spinel cadmium gallate in Fd-3m, #227; HSE06@PBE; computed widest gap near the Fermi level 3.241 eV; computed gap between filled and empty levels 3.241 eV [lab value: band gap 3.5 eV (powder, diffuse reflectance)]